compound  symmetry  system  experimental value  functional  result
FeMoPAs  P3m1  -  -  MACE-MPA-0 (machine-learned potential)  bulk modulus 186 GPa
HfSSe  C2/m  at p = 3 GPa  -  r2SCAN+rVV10  average volume per atom 22.2 A^3/atom
MoCo3Si8  Cmmm  -  -  DFT-PBE  electronic DOS in a window of about ±0.4 eV centered on the Fermi energy 0.452 states/eV per atom
GaSb  I-4m2  -1.5% [110] uniaxial strain  -  PET-MAD-S 1.6 (machine-learned potential)  minimum optical phonon frequency ω_min at the Γ point (imaginary modes negative) 74.99 cm⁻¹
CdHfO3  C2/m  -  -  HSEsol  theoretical bandgap 4.05 eV
WMoSSe3  P3m1  +3% equibiaxial strain in (0001)  -  PET-OMat-S+D3(BJ) (machine-learned potential)  average volume per atom 20.1 A^3/atom
SiGe  I-4m2  +1% [110] uniaxial strain  -  Tersoff (force field)  strain energy Es 0.728 meV atom⁻¹; uniaxial stress (+ tensile, − compressive) 1.086 GPa
In3GaP4  R3m  +2% uniaxial strain along [0001]  -  DFT-PBE  average volume per atom 25.3 A^3/atom
Sc3In2N5  I4/mmm  -  -  MACE-MPA-0 (machine-learned potential)  C44 125.0 GPa
HgZnTe2  P-4m2  +1.5% biaxial strain in the (110) plane  -  PET-OMat-S (machine-learned potential)  minimum optical phonon frequency ω_min at the Γ point (imaginary modes negative) 31.25 cm⁻¹
Ba3In2O6  I4/mmm  +2.4% strain along [001], no Poisson relaxation  unstrained Ba3In2O6 (tetragonal, I4/mmm): band gap = 2.8 eV (powder)  DFT-PBEsol  theoretical bandgap 0.92 eV
ZnSe  -  -1% equibiaxial strain in (001)  -  DFT-PBEsol  minimum optical phonon frequency ω_min at the Γ point (imaginary modes negative) 211.5 cm⁻¹
Ba2ZrPbO6  P4/mmm  +2.4% biaxial strain parallel to (001), zero out-of-plane strain  -  DFT-PBEsol  minimum optical phonon frequency ω_min at the Γ point (imaginary modes negative) 15.27 cm⁻¹
GaBNSb  R3m  at p = 3 GPa  -  DFT-PBE  average volume per atom 15.3 A^3/atom
demicheleite-(Br) (BiSBr)  -  +3% equibiaxial strain in (100)  unstrained BiSBr (Pnma): band gap = 1.95 eV (experimental value quoted from Springer Materials)  DFT (LDA)  theoretical bandgap 1.62 eV
Ga5Al3Se8  P3m1  +2% equibiaxial strain in (0001)  -  r2SCAN+rVV10  direction-averaged hole mass mh (harmonic mean) 0.370 m_e
GeSi2O6  C222  +0.8% uniaxial strain along [001]  -  rigid-ion Morse (force field)  strain energy Es 0.259 meV atom⁻¹; uniaxial stress (+ tensile, − compressive) 0.709 GPa
MoSeTe  -  two-dimensional (2D) nanosheet  -  PET-OMAD-S (machine-learned potential)  minimum optical phonon frequency ω_min at the Γ point (imaginary modes negative) 135.4 cm⁻¹
TiWZrC2  R3m  -  -  SCAN  electronic DOS in a window of about ±0.2 eV centered on the Fermi energy 0.297 states/eV per atom
Rb3MnF6  I4/mmm  -  -  DFT-PBEsol  average volume per atom 18.7 A^3/atom
BaSrHfTiO6  P42/mmc  -  -  DFT-PBEsol  average volume per atom 13.1 A^3/atom
FeCoB  Fmmm  +4.5% shear strain between [010] and [100]  -  DFT-PBEsol  net spin moment 0.90 Bohr magnetons per atom
ZrAg5  F-43m  -  -  PET-OMat-S (machine-learned potential)  enthalpy of formation 0.07 eV/atom
Au3Cu3Bi2  Amm2  -  -  DFT (LDA)  enthalpy of formation 0.10 eV/atom